Au3 Ca1 Ni2 (space group P6/mmm, No. 191), on the lattice of BaAu3Ni2; LDA; magnetization M: 0.0 Bohr magnetons per atom
B2 Cu1 Ge1 O6 (space group R-3, No. 148); HSE06; magnetization M: 0.1 Bohr magnetons per atom
Ca2CuWO6 (space group C2/m), on the lattice of Sr2CuWO6; r2SCAN; magnetization M: 0.1 Bohr magnetons per atom
FeB (space group Pnma); PBEsol; magnetization M: 0.6 Bohr magnetons per atom [experiment: saturation moment per atom 0.549 μB (powder, magnetometry)]
Al2 Co3 Si1 (space group P4/mmm, No. 123), spins alternating (100) planes; PBEsol+SOC; magnetization M: 0.0 Bohr magnetons per atom
B2 CuTi (space group Pm-3m, No. 221); r2SCAN; magnetization M: 0.5 Bohr magnetons per atom
Mn4 P3 (space group C2/m, No. 12); HSE06; magnetization M: 1.5 Bohr magnetons per atom
double perovskite Ba2MnWO6 (space group Fm-3m); LDA+U (remark: not the ground state); magnetization M: 0.5 Bohr magnetons per atom
LaCe2SnO (space group P4/mmm); PBEsol; magnetization M: 0.3 Bohr magnetons per atom
Cr2 Fe3 Sn3 (space group Pmmm, No. 47); PBEsol; magnetization M: 1.3 Bohr magnetons per atom
Al4 Cu1 Mn1 Sc2 (space group Amm2, No. 38); LDA; magnetization M: 0.2 Bohr magnetons per atom
MnFePdNi (space group Pmmm); PBEsol; magnetization M: 0.0 Bohr magnetons per atom
Co2 Fe3 Pt1 (space group P-3m1, No. 164), on the lattice of Fe3Co2Ni; r2SCAN; magnetization M: 2.2 Bohr magnetons per atom
Ir2 Si2 U1 (space group I4/mmm, No. 139); HSE06; magnetization M: 0.0 Bohr magnetons per atom
B1 Fe3 (space group I-42m, No. 121); HSE06; magnetization M: 1.9 Bohr magnetons per atom
Mn3 Ru1 Ti4 (space group Pmmm, No. 47); PBEsol; magnetization M: 0.2 Bohr magnetons per atom